HSE06+D3 run on monoclinic C₆H₉BrN₂Se₂ in #15, on the lattice of C6H9BrN2S2 finished: mean NN distance = 1.273 angstrom, mean distance d_avg of the 2 nearest atoms from the Se site = 1.880 angstrom
GGA-PBEsol run on SrC2 in P-1, on the lattice of CaC2 (remark: without LO-TO splitting) finished: top zone-centre optical mode = 1928 cm-1 [observed: unstrained SrC2 (I4/mmm): highest zone-centre phonon = 1850 cm⁻¹ (powder)]
GGA-PBEsol run on trigonal Ba₃ScSn₂O₉ in #164 finished: atomic volume = 14.2 Å3/atom
PBE+U run on Cu3Co5O8 in C2/m finished: atomic volume = 10.1 Å3/atom
PBEsol+DMFT run on rhombohedral NiCd₆ in #166 finished: calculated bandgap = 0.00 eV
rVV10 run on tetragonal MnCoAl₂ in #123, on the lattice of MnCoZn2 finished: local orbital moment on the most magnetic species = 0.025 Bohr magnetons
HSE run on cubic Cs₃RhH₆ in #225 finished: CBM effective mass = 0.49 mₑ
DFT-LDA run on tetragonal CaZnBiSb in #139, -0.5% biaxial strain in the (100) plane finished: DOS near EF (about ±0.2 eV) = 0.171 states/eV per atom